PBEsol gives NbTi3N4 (#221) an incompressibility of 310 GPa.
PBEsol predicts that Ba2NH (R-3m) (-1% biaxial strain in the (0001) plane) has an incompressibility of 39 GPa.
PBEsol gives ordered Mg2Si0.75Ge0.25 (#221) an incompressibility of 55 GPa.
PBEsol gives c-BP (at 10 GPa) an incompressibility of 206 GPa. In experiments on BP (zinc blende, F-43m) at ambient pressure, the bulk modulus is 173 GPa (elastic measurements).
MACE-MPA-0 (machine-learned potential) predicts that AlGaScN3 (#156) has an incompressibility of 225 GPa.
PBEsol gives BPS4 (#82) an incompressibility of 39 GPa.
PBEsol gives AlRh (#194) an incompressibility of 189 GPa.
LDA predicts that FeNbAs (#216) has an incompressibility of 219 GPa.